First-principles data

When ordered W₀.₅Mo₀.₅Te₂ (Cm) is calculated with rev-vdW-DF2, the atomic volume is 26 Å^3/atom.
When ordered ScAl₀.₅In₀.₅O₃ (R3) is calculated with PBEsol, the atomic volume is 11 Å^3/atom.
When tellurium (C2) is calculated with r²SCAN+D3(BJ), the atomic volume is 34 Å^3/atom. Measurements on Te (P3121) find a volume of 33.99 Å³/atom (diffraction).
When CuPt-ordered InAlP2 (R3m) is calculated with GFN1-xTB (tight binding), the atomic volume is 24 Å^3/atom.
When FePtSb (P-62m) is calculated with PBE, the atomic volume is 17 Å^3/atom.
When ordered Cs₀.₅Rb₀.₅Na₂BO₃ (Pmm2) is calculated with PBE, the atomic volume is 15 Å^3/atom.
When MoSSe (P6₃mc) is calculated with PBE+D3(BJ), the atomic volume is 18 Å^3/atom.
We ran GFN1-xTB (tight binding) on ordered Hf₀.₅Zr₀.₅MoS₄ (Pm) (remark: doubtful: it relaxed to a cell whose proportions differ from the given one's by over 8%) and found that its atomic volume is 19 Å^3/atom.
When tantalum diboride (Cmmm) is calculated with SevenNet-l3i5 (machine-learned potential), the atomic volume is 9 Å^3/atom. When TaB2 (P6/mmm) is measured, the volume is 8.81 Å³/atom (diffraction).
We ran PET-OMat-S (machine-learned potential) on Cu₃Co (Pmmm) and found that its atomic volume is 12 Å^3/atom.
When Zr₃C₂N (P3̄1m) is calculated with PBEsol, the atomic volume is 12 Å^3/atom.
When PbGe₂Si₉C₁₂ (P3m1) is calculated with PBEsol, the atomic volume is 11 Å^3/atom.